When MgB2O4 in I4/m, tetragonal is calculated with r²SCAN (remark: doubtful), the direction-averaged hole mass m_h (harmonic mean) is 4.835 mₑ. When Ni2GeSi in P21, monoclinic is calculated with DFT-LDA, the average DOS within approximately ±0.2 eV of the Fermi level is 0.380 states/eV per atom. When zircon-type LuVO4 in I41/amd is calculated with HSE12s, the theoretical E_g (direct) is 4.834 eV. Experiment gives it a band gap of 3.8 eV (single crystal). We ran HSE06+D3 on C6H7N3OS in P21/c, monoclinic (at 2 GPa) and found that its volume per atom is 9 Å^3/atom. When C6H7N3OS (P21/c) at ambient pressure is measured, the volume is 9.96 Å³/atom (294 K, diffraction). We ran MACE-MPA-0 (machine-learned potential) on ErPSe4 in I41/amd, tetragonal (remark: doubtful: it relaxed to a cell whose proportions differ from the given one's by over 8%; without LO-TO splitting) and found that its highest Γ-point phonon frequency is 355 1/cm. We ran r²SCAN on MnCoNi14 in Amm2 (-1.2% uniaxial strain along [010]) and found that its distance from Co to its farthest first-shell neighbor is 2.493 angstrom and its avg. transverse strain ε_T is 0.334 %. We ran N12 on W2AlC in P63/mmc, hexagonal and found that its average DOS within approximately ±0.2 eV of the Fermi level is 0.597 states/eV per atom. When FeCo3Zn4 in P4/mmm, tetragonal (+3% biaxial strain in (001), no Poisson relaxation) is calculated with r²SCAN, the average nearest-neighbour interatomic distance is 2.606 angstrom, the shortest center-to-vertex distance in the Zn coordination polyhedron is 2.591 angstrom and the distance from Zn to its farthest first-shell neighbor is 2.693 angstrom. When YSc2Sb3 in I4/mmm is calculated with r²SCAN, the B_0 is 67 GPa. When In3Al2Sb3As2 in Cm (at 2 GPa) is calculated with r²SCAN, the theoretical E_g (direct) is 0.686 eV. When Y3GaO6 in Cmc21, orthorhombic (under biaxial strain of +2% in the (001) plane) is calculated with HSEsol, the theoretical E_g (direct) is 5.193 eV. As measured, unstrained Y3GaO6 (Cmc21) has a band gap of 5.49 eV (powder, UV-visible absorption). When CsRbMgI4 in Cmmm, orthorhombic is calculated with GGA-PBEsol, the theoretical energy gap is 2.7 eV. When V6Cu3Ag in Amm2, orthorhombic (under biaxial strain of +1% in the (100) plane) is calculated with vdW-DF2, the theoretical energy gap is 0.0 eV. When AuPd4In in Cmmm, orthorhombic is calculated with OFR2, the average DOS within approximately ±0.2 eV of the Fermi level is 0.446 states/eV per atom. When Ti4IrNi3 in R-3m, rhombohedral (+1.6% biaxial strain in (0001), no Poisson relaxation) is calculated with HSE03, the theoretical energy gap is 0.0 eV. When C4H6N2S2Sn in Pmmn, orthorhombic (at 2 GPa) is calculated with rVV10, the electron effective mass is 1.02 mₑ.